Within DFT (PBEsol), hexagonal BiAuCa in P63mc (biaxial ε∥ = +1.5%, (0001) plane) is found to have a power reflection coefficient at 589 nm of 54.46 %, an optical constant n at 589 nm of 4.554, a k (589 nm) of 3.026, an optical constant n at 193 nm of 0.999 and a k (193 nm) of 2.020. Within DFT (PBEsol), monoclinic Ag2SiSe3 in Cc is found to have a calculated Eg^dir of 0.419 eV. Within RPA@r2SCAN, monoclinic HgAsP in C2 (remark: doubtful: it includes the strain energy of another functional's geometry) is found to have a formation energy from the elements of 0.1 eV atom⁻¹. Within DFT (PBEsol), trigonal Zn4CdMgO6 in P3 (biaxial ε∥ = +3%, (0001) plane) is found to have an E_strained − E_unstrained of 11.86 meV atom⁻¹ and an average in-plane stress (σxx + σyy)/2 (tensile > 0) of 4.991 GPa. tetragonal Sn2AuPdAg2 in P4/nmm was studied in DFT (PBEsol), where its min. optical phonon freq. at Γ (imag. as negative) equals 30.59 1/cm. cubic CoTa in Pm-3m was studied in DFT (PBEsol) (remark: not the ground state), where its average DOS within approximately ±0.2 eV of the Fermi level equals 1.231 states/eV per atom, its Fermi-surface average of vF equals 2.527 10⁵ m/s, its spin polarization near the Fermi level equals -8.19 % and its largest local magnetic moment (spin contribution) equals 1.298 Bohr magnetons. Within HSE06 hybrid DFT, Sc4Ta2O11 in P-1 is found to have a calculated E_gap of 5.3 eV. trigonal Al2Cu2MgCa in P-3m1 was studied in DFT (PBEsol), where its average DOS within approximately ±0.2 eV of the Fermi level equals 0.414 states/eV per atom. Within HSE06 hybrid DFT, Cu4Cd2HfSnS8 in Amm2 (+0.8% uniaxial strain along [100]) is found to have a calculated E_gap of 1.7 eV. Ca2ZrPt7P3 in I-4m2 was studied in vdW-DF-cx, where its average DOS within approximately ±0.4 eV of the Fermi level equals 0.346 states/eV per atom. monoclinic C12H30I4N2 in C2/m was studied in r2SCAN+D3(BJ)-ATM (remark: without LO-TO splitting), where its maximum zone-center phonon frequency (no LO-TO splitting) equals 3172 1/cm. In experiments on it, the highest zone-centre phonon is 3011 cm⁻¹ (ATR infrared). Cd2AuGaSe4 in I-42m (on the lattice of Mg2AuGaSe4) was studied in HSE06 hybrid DFT, where its calculated Eg^dir equals 0.927 eV. monoclinic C3H9ISn in P21/m was studied in PET-OMat-S+D3(BJ) (machine-learned potential), where its volume equals 13 Å³/atom. InGaAl3P5 in R3m (+3.6% biaxial strain in the (0001) plane) was studied in r2SCAN meta-GGA, where its length of lattice vector a equals 4.065 Å, its lattice constant c equals 47.41 Å, its crystallographic density Dx equals 3.087 g/cm3, its avg. NN distance rNN equals 2.392 Å, its shortest P nearest-neighbour distance equals 2.353 Å and its distance from P to its farthest first-shell neighbor equals 2.554 Å. tetragonal Pt3W2 in I4/mmm was studied in BEEF-vdW, where its formation energy from the elements equals -0.2 eV atom⁻¹. tetragonal IrVCaGe2 in I-4m2 was studied in SevenNet-l3i5 (machine-learned potential), where its min. optical phonon freq. at Γ (imag. as negative) equals 45.49 1/cm. tetragonal Rh6CrY in P4/mmm was studied in DFT-LDA, where its C33 equals 350.1 GPa, its C44 equals 136.6 GPa, its Poisson's ratio from the Hill-averaged bulk and shear moduli equals 0.281, its longitudinal wave speed cL in a polycrystal equals 6.014 km/s, its vt (polycrystal) equals 3.321 km/s and its Debye temperature from elastic constants equals 456.5 K. HfNi4S4 in I-42m (-0.5% biaxial strain in the (110) plane) was studied in r2SCAN+rVV10, where its average DOS within approximately ±0.2 eV of the Fermi level equals 0.808 states/eV per atom, its E_strained − E_unstrained equals 0.395 meV atom⁻¹ and its average in-plane stress (σxx + σyy)/2 (tensile > 0) equals -0.671 GPa. Within r2SCAN meta-GGA, tetragonal VTiGe in I4/mmm is found to have a volume of 15 Å³/atom. orthorhombic Al8Ni2Rh4PtIr in Imm2 was studied in DFT (PBEsol), where its formation energy from the elements equals -0.9 eV atom⁻¹. Within SevenNet-l3i5 (machine-learned potential), trigonal Pb3F4Br2 in P-3m1 is found to have an arithmetic mean of the Voigt and Reuss shear moduli of 4.44 GPa, a modulus of elasticity (Hill average) of 11.65 GPa, a C11 of 39.00 GPa, a C12 of 12.97 GPa, a C13 of 3.90 GPa and a C33 of 6.97 GPa. BaGdMn4O7 in Cmc21 was studied in PBE+U, where its calculated gap between occupied and unoccupied bands at the sampled k-points (may overestimate the band gap, reported as 0 below 0.1 eV) equals 0.00 eV. tetragonal Ga2GeO in I-42d was studied in r2SCAN meta-GGA, where its volume equals 17 Å³/atom. Within HSE06 hybrid DFT, cubic Sn2Ir in Fm-3m is found to have a volume of 21 Å³/atom. When it is measured, the volume is 21.22 Å³/atom (diffraction). Within r2SCAN meta-GGA, orthorhombic Cu4RbFr3 in Pmmm is found to have an arithmetic mean of the Voigt and Reuss shear moduli of 6.23 GPa, a modulus of elasticity (Hill average) of 15.30 GPa, a Poisson's ratio from the Hill-averaged bulk and shear moduli of 0.228, a longitudinal wave speed cL in a polycrystal of 1.839 km/s, a vt (polycrystal) of 1.092 km/s and a Debye temperature from elastic constants of 105.2 K. rhombohedral V2Hf3C4N in R3m was studied in HSE06 hybrid DFT, where its average DOS within approximately ±0.2 eV of the Fermi level equals 0.216 states/eV per atom. Within r2SCAN meta-GGA, tetragonal FeMo4Nb5 in P4/mmm is found to have a calculated E_gap of 0.0 eV. Within r2SCAN meta-GGA, an ultrathin sheet of americium oxybromide (remark: doubtful) is found to have an average DOS within approximately ±0.2 eV of the Fermi level of 0.495 states/eV per atom and a spin polarization near the Fermi level of 100 %. brookite (titanium dioxide) ([010]–[001] shear strain: +6.75%) was studied in GFN1-xTB (tight binding) (remark: doubtful: the result may have an error that comes from the set-up or the analysis), where its electron effective mass equals 5.01 m0. Experimentally, unstrained TiO2 (anatase, I41/amd) has an electron mass of 1 m_e (smallest effective mass, slightly oxygen-deficient). monoclinic SnGe5Se12 in C2 (ε_[100] = +1%, uniaxial) was studied in r2SCAN meta-GGA, where its volume equals 31 Å³/atom. Within DFT-LDA, HfZrIr2Co2In2 in P-4m2 (-2.4% biaxial strain in the (001) plane) is found to have a magnetic moment per atom of 0.0 μB per atom. Cu4SnSb in P4mm was studied in HSE06 hybrid DFT, where its K0 equals 91 GPa.